First-principles data

SrAg2GeS4 (space group I222, No. 23); PET-OMat-S (machine-learned potential) (remark: without LO-TO splitting); top optical phonon: 363 cm-1
Zn2Al2Se3Te2 (space group P-3m1); LDA+U (remark: without LO-TO splitting); top optical phonon: 456 cm-1
Hf3Ti2In (space group Cmmm); PBEsol (remark: without LO-TO splitting); top optical phonon: 220 cm-1
orthorhombic NiGe (space group Pnma), +1.6% biaxial strain in the (010) plane, other dimensions held; PBEsol (remark: without LO-TO splitting); top optical phonon: 264 cm-1
Si2Ge3C (space group Imm2, No. 44); LDA (remark: without LO-TO splitting); top optical phonon: 657 cm-1
ZrTiNi2Ge4 (space group P4mm); HSE06 (remark: without LO-TO splitting); top optical phonon: 271 cm-1
HfSnPt2Se8 (space group P2/m, No. 10), ε_[100] = +2.4%, uniaxial; MACE-MPA-0+D3(BJ) (machine-learned potential) (remark: without LO-TO splitting); top optical phonon: 219 cm-1
B2 NiMn, +4.5% uniaxial deformation along [001], cell otherwise fixed; r²SCAN (remark: doubtful; without LO-TO splitting); top optical phonon: 243 cm-1
delta′-NbN (space group P63/mmc, No. 194), +1.6% uniaxial deformation along [0001], cell otherwise fixed; r²SCAN (remark: without LO-TO splitting); top optical phonon: 642 cm-1
Pd2B (space group Pnnm, No. 58); HSE06 (remark: without LO-TO splitting); top optical phonon: 573 cm-1
SiS2 (space group Cc, No. 9); PET-OMAD-S (machine-learned potential) (remark: without LO-TO splitting); top optical phonon: 560 cm-1; vs experimental value: SiS2 (bulk chain structure of edge-sharing tetrahedra, Ibam): highest zone-centre phonon 630 cm⁻¹ (Raman)
ScLiGaAl (space group Pmmm, No. 47); PBEsol (remark: without LO-TO splitting); top optical phonon: 409 cm-1
Co2Zn2Ge (space group P-3m1, No. 164); HSE06 (remark: without LO-TO splitting); top optical phonon: 289 cm-1
AuVO3 (space group Cm, No. 8); PBEsol (remark: without LO-TO splitting); top optical phonon: 972 cm-1
MgCd3S4 (space group P-43m, No. 215), biaxially strained by -2.4% in the (001) plane; HSE06 (remark: without LO-TO splitting); top optical phonon: 342 cm-1
InGa5BAs7 (space group R3m, No. 160), +3% uniaxial deformation along [0001], cell otherwise fixed; PET-OMAD-S+D3(BJ) (machine-learned potential) (remark: without LO-TO splitting); top optical phonon: 605 cm-1
RuAl2 (space group I4/mmm, No. 139), ε_[110] = -2.25%, uniaxial; GAM (remark: without LO-TO splitting); top optical phonon: 463 cm-1
MgCdZn4Te6 (space group P3m1, No. 156); PET-OMAD-S (machine-learned potential) (remark: without LO-TO splitting); top optical phonon: 282 cm-1
2H-CuAlO2 (space group P63/mmc), -2.4% biaxial strain in the (11-20) plane; r2SCAN+D3(BJ)-ATM (remark: without LO-TO splitting); top optical phonon: 906 cm-1; vs experimental value: unstrained CuAlO2 (delafossite, R-3m): highest zone-centre phonon 767 cm⁻¹ (powder, Raman spectroscopy)
B2AsN (space group P-4m2, No. 115); PET-OMat-S (machine-learned potential) (remark: without LO-TO splitting); top optical phonon: 805 cm-1
Au3Sn2In (space group P-6m2, No. 187); PBEsol (remark: without LO-TO splitting); top optical phonon: 153 cm-1
LaNi5Al2 (space group I4/mmm, No. 139); r²SCAN (remark: without LO-TO splitting); top optical phonon: 389 cm-1
PdNi2Zn (space group P4/mmm); HSE06 (remark: without LO-TO splitting); top optical phonon: 230 cm-1
Lu2SSeH2 (space group P-3m1, No. 164); MACE-MPA-0+D3(BJ) (machine-learned potential) (remark: without LO-TO splitting); top optical phonon: 1232 cm-1